First-principles data

Q: What does r2SCAN meta-GGA give for PtNiSi₂ in P2₁/m?
A: The formation enthalpy is -0.6 eV/atom.

Task: estimate the r²SCAN+rVV10 result for Na2LiBe2F7 in P-421m.
Answer: formation enthalpy -3.3 eV/atom

Task: estimate the r²SCAN+rVV10 result for Sb₂As₃Se₉ in P2₁/c.
Answer: formation enthalpy -0.1 eV/atom

Task: estimate the rev-vdW-DF2 result for Zr₃Te₄S₂ in P3m1.
Answer: formation enthalpy -1.1 eV/atom

Task: estimate the r²SCAN+rVV10 result for In₃Te₂S₂ in C2/m.
Answer: formation enthalpy -0.5 eV/atom

Q: What does r²SCANh give for Ta₃O₇F in Cmm2?
A: The formation enthalpy is -3.2 eV/atom.

Task: estimate the HSE06 hybrid DFT result for In₂Ba₃P₄ in C2/c.
Answer: formation enthalpy -1.0 eV/atom

Q: What does r²SCAN+rVV10 give for Ho₃Sr₂Se₆ in C2/m?
A: The formation enthalpy is -2.2 eV/atom.

Q: What does r2SCAN meta-GGA give for Pt3Pb2Te2 in R-3m?
A: The formation enthalpy is -0.3 eV/atom.

Q: What does r2SCAN meta-GGA give for Ru₂Lu₂O₇ in Fd-3m?
A: The formation enthalpy is -2.4 eV/atom.

Q: What does r2SCAN meta-GGA give for La8Ge5S in I-4?
A: The formation enthalpy is -1.1 eV/atom.

Q: What does r2SCAN meta-GGA give for Sn₄Nd₂Sr₃ in P2₁/c?
A: The formation enthalpy is -0.8 eV/atom.

Task: estimate the r2SCAN meta-GGA result for Mn₆MgO₁₂ in Cc.
Answer: formation enthalpy -2.1 eV/atom

Q: What does DFT (PBEsol) give for Ti₂ZrSb in Cmcm?
A: The formation enthalpy is -0.5 eV/atom.

Q: What does r²SCAN+rVV10 give for Cd₃MgTe₄ in Amm2?
A: The formation enthalpy is -0.6 eV/atom.

Task: estimate the r2SCAN meta-GGA result for Fe₁₀ScSi₂ in C2/m.
Answer: formation enthalpy -0.2 eV/atom

Q: What does r²SCAN+rVV10 give for ZnCo₂Zr₂ in P4/mbm?
A: The formation enthalpy is -0.2 eV/atom.

Q: What does r²SCAN+U give for V₂CoMg₂O₈ in Cmce?
A: The formation enthalpy is -2.5 eV/atom.

Task: estimate the r²SCAN+rVV10 result for TbNaCs₂Cl₆ in Fm-3m.
Answer: formation enthalpy -2.5 eV/atom

Q: What does r2SCAN meta-GGA give for LaZnGa in C2/m?
A: The formation enthalpy is -0.6 eV/atom.

Q: What does DFT (PBEsol) give for Ni3Sn4 in C2/m?
A: The formation enthalpy is -0.3 eV/atom.
Measurements on it find a formation enthalpy of -168 kJ/mol, or -0.249 eV per atom.

Q: What does r²SCAN+rVV10 give for NaGeTaO₅ in C2/c?
A: The formation enthalpy is -2.5 eV/atom.

Q: What does r2SCAN meta-GGA give for Sn₂Ni₂Pr in I4/mmm?
A: The formation enthalpy is -0.5 eV/atom.

Q: What does HSE06 hybrid DFT give for Zr3SnO8 in P-43m?
A: The formation enthalpy is -3.1 eV/atom.

Task: estimate the r2SCAN meta-GGA result for Ta₂Sr₂O₇ in Cmcm.
Answer: formation enthalpy -3.3 eV/atom

Q: What does rev-vdW-DF2 give for SnB₂O₃F₂ in P31m?
A: The formation enthalpy is -2.5 eV/atom.

Q: What does r2SCAN meta-GGA give for ZnIr₂Li₆ in R-3m?
A: The formation enthalpy is -0.2 eV/atom.

Q: What does r2SCAN meta-GGA give for Si2Se in Ama2?
A: The formation enthalpy is -0.1 eV/atom.

Task: estimate the r²SCAN+rVV10 result for Zn₂GeS₄ in I-4.
Answer: formation enthalpy -0.7 eV/atom

Task: estimate the r²SCAN+D4 result for P₂Te₃ in R-3m.
Answer: formation enthalpy 0.2 eV/atom

Q: What does PBE0 give for SnHfO₄ in P2/c?
A: The formation enthalpy is -2.6 eV/atom.

Task: estimate the r2SCAN meta-GGA result for SrAlBO₃F₂ in P-62c.
Answer: formation enthalpy -3.4 eV/atom